Computed values

Formula; Space group; Case; Functional; Remark; Computed band gap [eV]; expt.
Sn3Ge3Cl16; P1; +4.5% uniaxial strain along [100]; HSE06 hybrid DFT; -; 2.38; -
orthorhombic ordered Ga0.2Al0.8As0.8Sb0.2; Imm2, orthorhombic; -0.75% biaxial strain in the (001) plane; LC-ωPBE; doubtful: the k-mesh, or the interpolation on it, may be too coarse; 7.32; -
trigonal Ti6O; P-31m, trigonal; +2% uniaxial strain along [0001], other dimensions held; WC; -; 0.00; -
InGa2Al3As6; P3m1; +1.6% uniaxial strain along [11-20]; DD-r2SCANH; -; 1.27; -
orthorhombic BeSe2; Pnnm, orthorhombic; -; PBE0; -; 1.87; -
Cu2ZnSiSe4; Pmn21; +1% biaxial strain in the (010) plane; HSE06 hybrid DFT; -; 1.66; unstrained Cu2ZnSiSe4 (wurtz-stannite, Pmn21): band gap = 2.2 eV (indirect, E parallel to c, extrapolated to 0 K)
orthorhombic Y2ScHf3Ir6; Immm, orthorhombic; -; HSE06 hybrid DFT; -; 0.00; -
cadmoselite (cadmium selenide); -; -; HSE06 hybrid DFT; -; 1.54; band gap = 1.7 eV (300 K)
tetragonal IrPtNi3Al5; P4mm, tetragonal; +1.2% biaxial strain in the (001) plane; DFT (PBEsol); -; 0.00; -
monoclinic ordered GeTe0.5S1.5; C2, monoclinic; +1% uniaxial strain along [010], other dimensions held; HSEsol; -; 2.56; -
orthorhombic Ti5VSn2O2; Amm2, orthorhombic; -; PBEsol+DMFT; -; 0.00; -
trigonal SrCd2P2; P-3m1, trigonal; -; r2SCAN meta-GGA; -; 1.22; band gap = 1.29 eV (a direct gap, at 298 K, by photoluminescence, on a powder)
cubic TiTe2 (titanium ditelluride); Pa-3, cubic; -; HSE06+D3(BJ); doubtful; 0.28; TiTe2 (P-3m1): band gap = 0 eV (metallic, no gap)
orthorhombic Si7GeSn6; Imm2, orthorhombic; -; HSE06 hybrid DFT; -; 0.36; -
rhombohedral CrMnF6; R-3, rhombohedral; -; r2SCAN+rVV10; -; 0.00; -
NaCl-type mercuric telluride; -; at 4 GPa; SCAN; -; 0.00; HgTe (phase not stated) at ambient pressure: band gap = 0.0 eV (zero-gap material)
monoclinic FeAlO4; P2_1/c, monoclinic; -; r2SCAN meta-GGA; not the ground state; 0.00; -
tetragonal FeGaAl; I4mm, tetragonal; at 6 GPa; PBE0; -; 1.82; -
Ba3CoC4; C2/m; -; HSE06 hybrid DFT; -; 0.00; -
C8H6I2N2; Pca21; -; MS-PBEl; -; 2.70; -
triclinic C12H12N2Te2; P-1, triclinic; +1.2% uniaxial strain along [001]; DD-RSH-CAM; -; 3.13; -
tetragonal Sr2ZnF6; I4/mmm, tetragonal; -; HSE06 hybrid DFT; -; 6.61; -
rhombohedral PtP; R-3m, rhombohedral; -4.5% biaxial strain in the (0001) plane, other dimensions held; r2SCAN meta-GGA; -; 0.00; -
ScCuS2; R-3m; -; DFT-LDA; -; 1.07; ScCuS2 (P3m1): band gap = 2.05 eV (powder, diffuse reflection spectroscopy)
orthorhombic SrO2 (strontium peroxide); Pnma, orthorhombic; -; DFT-LDA; -; 2.36; -
cubic IrSn2; Fm-3m, cubic; +0.8% biaxial strain in the (001) plane; HSEsol; -; 0.00; unstrained IrSn2 (Fm-3m): band gap = 0 eV (a metal, no gap)
orthorhombic Y3Lu3Al2N; Fmm2, orthorhombic; -; HISS; -; 0.00; -
BaSb; P-62m; -; r2SCAN+D4; -; 0.43; -
tetragonal La4Ni8AgPdSb6; I-42m, tetragonal; -; PBEsol+DMFT; -; 0.00; -
monoclinic PbGe3O8; C2/m, monoclinic; -0.8% uniaxial strain along [010]; DFT (PBEsol); -; 0.41; -
monoclinic ordered MoSe0.5Te0.25S1.25; Cm, monoclinic; on the lattice of Zr4Se2TeS5; HSE06 hybrid DFT; -; 0.00; -
trigonal BaZnO2 (barium zincate); P3_121, trigonal; -; DD-RSH-CAM; -; 5.23; -